Computed values

## Al$_{12}$O$_{17}$ (R3m)
r²SCAN results
formation energy per atom: -3.11 eV per atom

## Al$_{2}$MgC$_{2}$ (P4$_{2}$/nmc)
HSEsol results
formation energy per atom: -0.03 eV per atom

## PdSc$_{5}$Ge$_{2}$ (Cmcm)
r²SCAN results
formation energy per atom: -0.83 eV per atom

## NiWP (P$\bar{6}$2m)
r²SCAN results
formation energy per atom: -0.34 eV per atom

## GaTi$_{4}$Hf$_{2}$CsSi$_{9}$Te$_{2}$ (P$\bar{4}$m2)
r2SCAN+rVV10 results
formation energy per atom: -0.67 eV per atom

## Ti$_{3}$Te$_{2}$S$_{4}$ (R$\bar{3}$m)
r2SCAN+rVV10 results
formation energy per atom: -1.25 eV per atom

## Re$_{2}$Mo$_{3}$Ba$_{3}$Cs$_{2}$O$_{20}$ (I4$_{1}$/a)
r²SCAN results
formation energy per atom: -2.46 eV per atom

## Mo$_{2}$Al$_{4}$O$_{9}$ (P$\bar{3}$c1)
HSE results
formation energy per atom: -2.66 eV per atom

## Ti$_{2}$GeO$_{6}$ (Ibam)
r²SCAN results
formation energy per atom: -2.71 eV per atom

## Sb$_{3}$AsI$_{12}$Br$_{8}$Cl$_{24}$ (P$\bar{1}$)
r2SCAN+D4 results
formation energy per atom: -0.47 eV per atom

## WCa$_{2}$TeO$_{8}$ (P2)
r²SCAN results
formation energy per atom: -2.39 eV per atom

## CeNbRu2 (P4/mmm)
r²SCAN results
formation energy per atom: -0.31 eV per atom

## Ag$_{2}$Pt$_{6}$YNaB$_{2}$ (P6/mmm)
r²SCAN results
formation energy per atom: -0.61 eV per atom

## AuBi$_{5}$Ag$_{6}$Cs$_{12}$Cl$_{36}$ (C2/m)
HSEsol results
formation energy per atom: -1.41 eV per atom

## PtSi (I4/mcm)
r²SCAN results
formation energy per atom: -0.60 eV per atom
measured: PtSi (Pnma): formation enthalpy = -120 kJ/mol (298.15 K)

## Bi$_{2}$Rh (P2$_{1}$/c)
r2SCAN+rVV10 results
formation energy per atom: -0.23 eV per atom